DFT results

Q: What does WC give for Fe3VZr2 (R-3m) (spins parallel)?
A: The net magnetization is 0.3 μ_B/atom.

Task: estimate the HSE06 hybrid DFT result for ordered LiIn0.5Ga0.5Se2 (I-42m) (remark: doubtful: it relaxed to a cell whose proportions differ from the given one's by over 8%).
Answer: calculated minimum direct band gap 2.266 eV and directional harmonic mean hole mass ⟨1/mh*⟩⁻¹ 0.658 m_e

Task: estimate the GGA-PBEsol result for γ-magnesium orthogermanate.
Answer: cell volume per atom 10 Å3/atom
As measured, Mg2GeO4 (Fd-3m) has a volume of 10.01 Å³/atom (diffraction).

Q: What does rMS-RPBEl give for Ru3WTi2Ta2 (P4mm)?
A: The E_form is -0.5 eV per atom.

Task: estimate the HSE12 result for WUN4 (P4/mmm) (+0.5% biaxial strain in the (001) plane).
Answer: calculated electronic band gap 0.0 eV

Q: What does rev-vdW-DF2 give for CdI2-type hafnium disulfide?
A: The cell volume per atom is 22 Å3/atom.

Q: What does rVV10 give for C4H9PO4S (Pc) (remark: doubtful)?
A: The effective mass of electrons is 3.31 m_e.

Q: What does HSE06 hybrid DFT give for TiRbBr3 (P63/mmc) (-1.6% biaxial strain in the (11-20) plane) (remark: doubtful: the k-mesh, or the interpolation on it, may be too coarse)?
A: The net magnetization is 0.2 μ_B/atom.

Task: estimate the r2SCAN meta-GGA result for Ga8RuU2 (P4/mmm) (+1.6% uniaxial strain along [001]) (remark: not the ground state; doubtful).
Answer: cell volume per atom 19 Å3/atom
Measurements on unstrained Ga8RuU2 (P4/mmm) find a volume of 18.53 Å³/atom (diffraction).

Q: What does HISS give for Ni2PdCu3Fe6 (P4/mmm) (-2.25% biaxial strain in the (001) plane)?
A: The calculated electronic band gap is 0.0 eV.

Task: estimate the GGA-PBEsol result for Li4Ba2SrCaP4 (C2/m).
Answer: calculated electronic band gap 0.7 eV

Task: estimate the EV93 result for In2Ga2SSe3 (Pm) (-3.6% biaxial strain in the (001) plane) (remark: doubtful).
Answer: effective mass of electrons 0.30 m_e

Task: estimate the MACE-MPA-0 (machine-learned potential) result for ordered GaTe0.5Se0.5 (Ima2) (+3% biaxial strain in the (001) plane).
Answer: cell volume per atom 27 Å3/atom

Task: estimate the r2SCAN meta-GGA result for HCoOCl (P63mc) (spins parallel).
Answer: net magnetization 0.8 μ_B/atom

Q: What does GGA-PBEsol give for NiSeS (P213)?
A: The optical reflectivity at a wavelength of 589 nm is 55.33 %, the real part of the complex refractive index at 589 nm is 3.475, the optical constant k at λ = 589 nm is 3.330, the real part of the complex refractive index at 193 nm is 1.680 and the optical constant k at λ = 193 nm is 1.383.

Task: estimate the PET-OMAD-S (machine-learned potential) result for ordered Sn0.375Si0.625 (Pmm2).
Answer: polycrystalline shear modulus in the Voigt-Reuss-Hill approximation 28.92 GPa, E_Hill 75.44 GPa, ν_VRH 0.304, hardness (Vickers, empirical estimate) 4.367 GPa, longitudinal sound velocity vl (polycrystalline) 4.980 km/s and polycrystalline shear wave velocity 2.641 km/s

Task: estimate the GGA-PBEsol result for antiperovskite La3InO (Pm-3m).
Answer: density 7.231 g/cm³, average nearest-neighbour interatomic distance 2.712 Å, a-axis lattice constant 5.010 Å and mean distance d_avg of the 2 nearest atoms from the La site 2.505 Å
In experiments on it, a = 5.19 Å (powder).

Task: estimate the PBE0 result for Cu3La3Sb4 (I-43d).
Answer: strong-absorption onset (α = 10 μm⁻¹) 1.846 eV, optical reflectivity at a wavelength of 589 nm 48.71 %, real part of the complex refractive index at 589 nm 5.443, optical constant k at λ = 589 nm 0.966, real part of the complex refractive index at 193 nm 1.556 and optical constant k at λ = 193 nm 2.526

Q: What does HSE06+D3(BJ) give for 1T-vanadium diselenide (at 0.5 GPa)?
A: The electronic DOS in a window of about ±0.2 eV centered on the Fermi energy is 0.195 states/eV per atom, the spin polarization around the Fermi energy is 75.88 % and the maximum atom-resolved spin moment is 1.274 Bohr magnetons.

Task: estimate the r2SCAN meta-GGA result for Ga2In4N3As3 (P3m1) (+2.25% biaxial strain in the (0001) plane).
Answer: cell volume per atom 21 Å3/atom

Task: estimate the GGA-PBEsol result for GaCo6MgC2 (Fm-3m).
Answer: E_form -0.2 eV per atom

Task: estimate the TM result for BiInK2Br6 (R3).
Answer: cell volume per atom 38 Å3/atom

Q: What does r2SCAN meta-GGA give for CoRuAcO6 (P-31m)?
A: The cell volume per atom is 13 Å3/atom.

Task: estimate the SevenNet-0 (machine-learned potential) result for Zn2SnSe4 (I-42m).
Answer: lowest zone-center optical phonon frequency (negative if imaginary) 65.55 cm-1